r2SCAN+D4 gives B2 AuSc a formation enthalpy of -0.86 eV per atom. When AuSc (Pm-3m) is measured, the formation enthalpy is -152 kJ/mol.